DFT results

We ran rev-vdW-DF2 on BN (space group P-6m2) (at 1 GPa) and found that its a-axis lattice constant is 2.508 Å, its cell parameter along the c axis is 6.324 Å, its ρ_calc is 2.392 g cm⁻³, its average nearest-neighbor distance is 1.448 Å, its shortest B–neighbor distance in the first coordination shell is 1.448 Å and its longest B–neighbour distance in the first coordination sphere is 1.448 Å. Experiment gives BN (cubic (borazon), F-43m) at ambient pressure a density of 3.45 g/cm³ (single crystal). Experiment gives BN (α, hexagonal, P-6m2) at ambient pressure a = 2.504, c = 6.661 Å.

We ran PBEsol on InGaAlP3 (space group P3m1) (+1% biaxial strain in the (0001) plane) and found that its a-axis lattice constant is 3.991 Å, its cell parameter along the c axis is 9.672 Å, its ρ_calc is 3.788 g cm⁻³, its average nearest-neighbor distance is 2.392 Å, its shortest Ga–neighbor distance in the first coordination shell is 2.367 Å and its longest Ga–neighbour distance in the first coordination sphere is 2.419 Å.

When tetradymite-type Sb2SeTe2 (biaxial ε_∥ = +1.5%, (0001) plane) is calculated with PBE+D3(BJ), the a-axis lattice constant is 4.251 Å, the cell parameter along the c axis is 28.83 Å, the ρ_calc is 6.380 g cm⁻³, the average nearest-neighbor distance is 3.001 Å, the shortest Te–neighbor distance in the first coordination shell is 2.999 Å and the longest Te–neighbour distance in the first coordination sphere is 2.999 Å. Experimentally, unstrained Sb2SeTe2 (R-3m) has a = 4.188, c = 29.937 Å (302 K, diffraction).

We ran PBE on BiSbO2Se2 (space group Cmmm) and found that its a-axis lattice constant is 7.453 Å, its b is 10.81 Å, its cell parameter along the c axis is 3.224 Å, its ρ_calc is 6.657 g cm⁻³ and its average nearest-neighbor distance is 2.369 Å.

When NiFe (space group P4mm) (-1% biaxial strain in the (001) plane) is calculated with PBE, the a-axis lattice constant is 2.480 Å, the cell parameter along the c axis is 14.56 Å, the ρ_calc is 8.495 g cm⁻³, the average nearest-neighbor distance is 2.480 Å, the shortest Fe–neighbor distance in the first coordination shell is 2.480 Å and the longest Fe–neighbour distance in the first coordination sphere is 2.608 Å. In experiments on unstrained NiFe (tetrataenite, P4/mmm), the density is 8.28 g/cm³.

We ran r2SCAN on S3 W1 (space group Pm-3m) and found that its a-axis lattice constant is 4.666 Å, its ρ_calc is 4.577 g cm⁻³, its average nearest-neighbor distance is 2.333 Å, its shortest S–neighbor distance in the first coordination shell is 2.333 Å and its longest S–neighbour distance in the first coordination sphere is 2.333 Å.

We ran PBEsol on a freestanding sheet of In2 Se1 Te1 and found that its a-axis lattice constant is 4.145 Å, its average nearest-neighbor distance is 2.734 Å and its thickness between the outermost atoms is 5.440 Å.

When Ge1 N4 Si2 (space group Pm) (biaxial ε_∥ = -1.6%, (100) plane) is calculated with PBE, the a-axis lattice constant is 7.853 Å, the b is 2.948 Å, the cell parameter along the c axis is 7.716 Å, the ρ_calc is 3.927 g cm⁻³, the average nearest-neighbor distance is 1.754 Å and the shortest Ge–neighbor distance in the first coordination shell is 1.820 Å.

We ran PBE on Ga2AlN3 (space group Cc) (-3% biaxial strain in the (001) plane) and found that its a-axis lattice constant is 5.345 Å, its b is 9.257 Å, its cell parameter along the c axis is 5.552 Å, its ρ_calc is 5.322 g cm⁻³, its average nearest-neighbor distance is 1.887 Å and its shortest Al–neighbor distance in the first coordination shell is 1.864 Å.

We ran PBEsol on Be3Al (space group P-6m2) and found that its a-axis lattice constant is 2.477 Å, its cell parameter along the c axis is 8.128 Å, its ρ_calc is 2.077 g cm⁻³ and its average nearest-neighbor distance is 2.311 Å.

We ran PBEsol on Al5 In3 N8 (space group P3m1) and found that its a-axis lattice constant is 3.260 Å, its cell parameter along the c axis is 21.33 Å, its ρ_calc is 5.002 g cm⁻³, its average nearest-neighbor distance is 1.940 Å, its shortest In–neighbor distance in the first coordination shell is 2.077 Å and its longest In–neighbour distance in the first coordination sphere is 2.188 Å.

When a sheet of NbS2 is calculated with PBEsol, the a-axis lattice constant is 3.299 Å, the average nearest-neighbor distance is 2.461 Å and the thickness between the outermost atoms is 3.115 Å.